Task: estimate the DFT (r2SCAN) result for cesium magnesium tin telluride (Cs2MgSnTe4) (No. 121).
Answer: computed direct band gap 1.737 eV

Q: What does B1WC give for SAsF3 (Pnma)?
A: The computed direct band gap is 3.720 eV.

Task: estimate the DD-RSH-CAM result for lead aluminum niobium oxide (Pb2AlNbO6) (No. 225) ([110] axis strained by +2.4%, remaining dimensions unchanged).
Answer: computed direct band gap 4.620 eV

Task: estimate the HSE06+D3 result for strontium dichloride (No. 194).
Answer: computed direct band gap 5.040 eV
In the lab, SrCl2 (Fm-3m) shows a band gap of 7.5 eV.

Q: What does RS-DDH give for RbSeO4 (P-1) (on the lattice of KSeO4)?
A: The computed direct band gap is 7.486 eV.

Task: estimate the DFT (PBEsol) result for corundum-type In2O3 (R-3c) (-1.5% uniaxial strain along [1-100]).
Answer: computed direct band gap 1.128 eV
Experimentally, unstrained In2O3 (cubic, Ia-3) has a band gap of 2.8 eV.

Task: estimate the r2SCAN0 result for CN6O (Pnma) (+0.75% biaxial strain in the (001) plane).
Answer: computed direct band gap 5.851 eV

Task: estimate the HSE06+D3(BJ) result for C10H6B2F4N4 (No. 12) (at a pressure of 6 GPa).
Answer: computed direct band gap 4.870 eV

Task: estimate the HSE06+D3 result for C6H12N2O4 (No. 2) (at a pressure of 1 GPa).
Answer: computed direct band gap 4.909 eV

Task: estimate the DFT (PBEsol) result for gallium indium aluminum nitride (GaInAl2N4) (No. 12) (+1.5% [001] uniaxial strain).
Answer: computed direct band gap 2.157 eV

Q: What does hybrid DFT (HSE06) give for indium aluminum arsenide (In4AlAs5) (No. 8)?
A: The computed direct band gap is 0.840 eV.

Q: What does LAK give for Zn2SeS (P-4m2)?
A: The computed direct band gap is 2.439 eV.

Task: estimate the HSE06@PBE result for Al4GaNP4 (No. 44).
Answer: computed direct band gap 1.439 eV

Task: estimate the WC result for α-cristobalite germanium(IV) oxide (+2% [100] uniaxial strain).
Answer: computed direct band gap 3.523 eV
As measured, unstrained GeO2 (rutile, P42/mnm) has a band gap of 4.6 eV (single crystal, spectroscopic ellipsometry).

Task: estimate the DFT (PBEsol) result for orthorhombic inverse perovskite Sr3SiO ((001)-plane biaxial strain: -2.4%) (remark: doubtful: the gap is so narrow that the bands may be crossed or inverted).
Answer: computed direct band gap 0.139 eV
In the lab, Sr3SiO (Pnma) shows an optical gap of 0.84 eV (from a Tauc plot for a direct gap, at room temperature, by diffuse reflectance, on a pressed powder).

Q: What does rev-vdW-DF2 give for ZrSeS4 (No. 10)?
A: The computed direct band gap is 0.972 eV.

Q: What does mBEEF give for cesium metaniobate (No. 160)?
A: The computed direct band gap is 4.475 eV.

Q: What does B1WC give for Mg2TeSO8 (No. 115)?
A: The computed direct band gap is 4.984 eV.

Task: estimate the DFT (LDA) result for trigonal Ge2Bi2Te5.
Answer: computed direct band gap 0.623 eV

Task: estimate the DFT (r2SCAN) result for GaAl4N2P3 (I-4m2).
Answer: computed direct band gap 0.233 eV

Q: What does DFT (PBEsol) give for disilver selenide (No. 224)?
A: The computed direct band gap is 1.418 eV.
In experiments on Ag2Se (P212121), the band gap is 0.2 eV (polycrystal).

Q: What does M06-2X give for Sr4SnGeO8 (Cmmm)?
A: The computed direct band gap is 8.000 eV.

Q: What does hybrid DFT (HSE06) give for vanadium cobalt antimonide (V4Co5Sb5) (No. 82)?
A: The computed direct band gap is 1.731 eV.

Task: estimate the optB88-vdW result for Hf3ZrS8 (R-3m) (+3.6% uniaxial strain along [1-100], other dimensions held).
Answer: computed direct band gap 1.060 eV

Q: What does hybrid DFT (HSE06) give for PdTeBr (No. 12)?
A: The computed direct band gap is 1.143 eV.

Q: What does DFT (PBEsol) give for MoOBrCl3 (No. 1)?
A: The computed direct band gap is 0.855 eV.

Q: What does DFT (r2SCAN) give for SrGeN2O8 (No. 12)?
A: The computed direct band gap is 3.348 eV.

Q: What does DFT (LDA) give for HfZr3S3Se5 (No. 8) (applied [010]–[100] shear of +3%)?
A: The computed direct band gap is 0.399 eV.

Task: estimate the vdW-DF2 result for 2H-molybdenum(IV) telluride (No. 194) (applied [1-100]–[0001] shear of +4.5%).
Answer: computed direct band gap 0.747 eV
Experiment gives MoTe2 (P63/mmc) a smallest direct gap of 1.06 eV (roughly, as the A exciton's energy, at an unstated temperature, by spectroscopic ellipsometry, on exfoliated multilayer flakes).

Task: estimate the hybrid DFT (HSE06) result for molybdenum tungsten nitride (MoWN4) (No. 187) ((11-20)-plane biaxial strain: +3%).
Answer: computed direct band gap 1.454 eV, hole eff. mass (directional harmonic avg.) 0.379 m₀, energy relative to the unstrained structure 45.80 meV per atom and average in-plane stress (tensile positive) 25.50 GPa

Q: What does DFT (PBEsol) give for zinc gallium oxide spinel ((001)-plane biaxial strain: +1%)?
A: The computed direct band gap is 2.596 eV.

Q: What does DFT (LDA) give for Ca8Bi3SbO2 (No. 38)?
A: The computed direct band gap is 1.165 eV.